{"compound": "Sr₂RhO₂S₂", "space_group": "Imm2", "system": "under biaxial strain of +1% in the (001) plane", "method": "GGA-PBE", "volume [Å³/atom]": 19.0}
{"compound": "chalcopyrite CuGaSe₂", "method": "GGA-PBE", "volume [Å³/atom]": 22.8, "experimental value": "volume = 21.76 Å³/atom (293 K, diffraction)"}
{"compound": "In2GaAlN4", "space_group": "P3m1", "system": "-1.6% biaxial strain in the (0001) plane", "method": "GFN1-xTB (tight binding)", "volume [Å³/atom]": 14.6}
{"compound": "WReS₂Se₂", "space_group": "P6̄m2", "method": "rev-vdW-DF2", "volume [Å³/atom]": 18.8}